First-principles data

B₃KO₉Zn₄ (P2/c, #13), r2SCAN-optimized structure
functional: r2SCAN0
computed smallest direct band-gap energy Eg,dir: 5.83 eV

BiNbO4 (Pnna)
functional: HSEsol
computed smallest direct band-gap energy Eg,dir: 4.41 eV
experimental value: BiNbO4 (P-1): band gap = 3.36 eV (powder, diffuse reflectance)